Computed values

formula & symmetry & system & theory & enthalpy of formation [eV/atom] & experiment \\
\hline
CdBr$_2$Cl$_3$ & P$\bar{1}$, #2 & - & r2SCAN+rVV10 & -0.71 & - \\
CoNi intermetallic & P$\bar{3}$m1, #164 & - & DFT (PBEsol) & 0.00 & - \\
dzharkenite (FeSe$_2$) & - & - & r2SCAN+rVV10 & -0.32 & FeSe2 (Pnnm): formation enthalpy -109 kJ/mol (give or take 0.052, at 298 K) \\
YTiN (yttrium titanium nitride) & Cmm2, #35 & - & r2SCAN meta-GGA & -1.34 & - \\
Zr$_2$Nb$_4$Mn$_7$ intermetallic & R$\bar{3}$m, #166 & - & r2SCAN meta-GGA & -0.07 & - \\
Ba$_3$B$_{19}$O$_7$ & Pmn2$_1$, #31 & non-spin-polarized & r2SCAN meta-GGA & -1.38 & - \\
CrTi$_2$O$_6$ (chromium titanium oxide) & P$\bar{4}$2$_1$m, #113 & - & r2SCAN+U & -2.85 & - \\
BiB$_2$Se$_6$ & P2$_1$/c, #14 & - & r2SCAN+rVV10 & -0.22 & - \\
SrTa3Au & Pmma & - & r2SCAN meta-GGA & -0.28 & - \\
full-Heusler TiFe$_2$Si & - & - & r2SCAN meta-GGA & -0.53 & - \\
Cu$_3$ScO$_6$ (copper scandium oxide) & P2$_1$/c, #14 & - & r2SCAN meta-GGA & -1.43 & - \\
ZnAlPO & P1 & no spin & r2SCAN+rVV10 & -1.49 & - \\